{"formula": "Gd3InO6", "sg": "Ia-3, #206", "case": "gap: HSE06, wavelength: 589, thickness: 500", "xc": "r2SCAN with independent particles and HSE06's gap, at long wavelengths", "independent-particle refractive index in the long-wavelength limit": 1.973, "Δn(ω→0) in the IPA": 0.000}
{"formula": "PbGa2O5", "sg": "Cmcm, #63", "case": "gap: HSE06, wavelength: 589, thickness: 500", "xc": "r2SCAN with independent particles and HSE06's gap, at long wavelengths", "independent-particle refractive index in the long-wavelength limit": 2.05, "Δn(ω→0) in the IPA": 0.158}
{"formula": "NiGeTeO6", "sg": "P42nm", "case": "gap: HSE06, wavelength: 413, thickness: 200", "xc": "r2SCAN+U with independent particles and HSE06's gap, at long wavelengths", "independent-particle refractive index in the long-wavelength limit": 2.02, "Δn(ω→0) in the IPA": 0.089}
{"formula": "Rb2Ti4O9", "sg": "C2/m", "case": "gap: own, wavelength: 589, thickness: 500", "xc": "r2SCAN with independent particles and r2SCANh's gap, at long wavelengths", "independent-particle refractive index in the long-wavelength limit": 2.03, "Δn(ω→0) in the IPA": 0.094}
{"formula": "Nd2(CN2)NCl", "sg": "Cmmm", "case": "gap: HSE06, wavelength: 589, thickness: 500", "xc": "r2SCAN+rVV10 with independent particles and HSE06's gap, at long wavelengths", "independent-particle refractive index in the long-wavelength limit": 2.19, "Δn(ω→0) in the IPA": 0.101}
{"formula": "BaAg2SiS4", "sg": "I222, #23", "case": "gap: HSE06, wavelength: 589, thickness: 500", "xc": "r2SCAN+rVV10 with independent particles and HSE06's gap, at long wavelengths", "independent-particle refractive index in the long-wavelength limit": 2.38, "Δn(ω→0) in the IPA": 0.134}
{"formula": "TiSn2O4", "sg": "P42/mbc, #135", "case": "gap: HSE06, wavelength: 589, thickness: 500", "xc": "r2SCAN with independent particles and HSE06's gap, at long wavelengths", "independent-particle refractive index in the long-wavelength limit": 2.45, "Δn(ω→0) in the IPA": 0.039}
{"formula": "rocksalt zinc sulfide", "sg": "Fm-3m, #225", "case": "gap: HSE06, wavelength: 633, thickness: 500", "xc": "r2SCAN with independent particles and HSE06's gap, at long wavelengths", "independent-particle refractive index in the long-wavelength limit": 2.82, "Δn(ω→0) in the IPA": 0.000, "lab value": "ZnS (cubic, F-43m): refractive index 2.4 (at 632 nm, 298 K); ZnS (wurtzite, P63mc): size of the birefringence 0.02"}
{"formula": "Ca2Hf7O16", "sg": "R-3, #148", "case": "gap: HSE06, wavelength: 589, thickness: 500", "xc": "r2SCAN with independent particles and HSE06's gap, at long wavelengths", "independent-particle refractive index in the long-wavelength limit": 2.005, "Δn(ω→0) in the IPA": 0.026}
{"formula": "LiNbO2", "sg": "P63/mmc", "case": "gap: HSE06, wavelength: 800, thickness: 500", "xc": "r2SCAN with independent particles and HSE06's gap, at long wavelengths", "independent-particle refractive index in the long-wavelength limit": 2.773, "Δn(ω→0) in the IPA": 0.948}
{"formula": "Ba3Ge6O9N4", "sg": "P3, #143", "case": "gap: HSE06, wavelength: 589, thickness: 500", "xc": "r2SCAN with independent particles and HSE06's gap, at long wavelengths", "independent-particle refractive index in the long-wavelength limit": 1.83, "Δn(ω→0) in the IPA": 0.011}
{"formula": "iron vanadate", "sg": "Cmcm, #63", "case": "gap: HSE06, wavelength: 193, thickness: 500", "xc": "r2SCAN+U with independent particles and HSE06's gap, at long wavelengths", "independent-particle refractive index in the long-wavelength limit": 2.22, "Δn(ω→0) in the IPA": 0.078}
{"formula": "stannite Cu2ZnGeS4", "sg": "I-42m", "case": "gap: HSE06, wavelength: 589, thickness: 500", "xc": "r2SCAN with independent particles and HSE06's gap, at long wavelengths", "independent-particle refractive index in the long-wavelength limit": 2.624, "Δn(ω→0) in the IPA": 0.121, "lab value": "Cu2ZnGeS4 (I-4): refractive index 2.65 (at 886 nm, variable-angle spectroscopic ellipsometry)"}
{"formula": "NaCa3RuO6", "sg": "R-3c", "case": "gap: HSE06, wavelength: 193, thickness: 500", "xc": "r2SCAN with independent particles and HSE06's gap, at long wavelengths", "independent-particle refractive index in the long-wavelength limit": 2.15, "Δn(ω→0) in the IPA": 0.043}
{"formula": "KZrSnF7", "sg": "Pmna, #53", "case": "gap: G0W0, wavelength: 589, thickness: 500", "xc": "r2SCAN with independent particles and G0W0's gap, at long wavelengths", "independent-particle refractive index in the long-wavelength limit": 1.54, "Δn(ω→0) in the IPA": 0.014}
{"formula": "PbTi2O6", "sg": "Pbcn, #60", "case": "gap: HSE06, wavelength: 589, thickness: 500", "xc": "r2SCAN with independent particles and HSE06's gap, at long wavelengths", "independent-particle refractive index in the long-wavelength limit": 2.391, "Δn(ω→0) in the IPA": 0.109}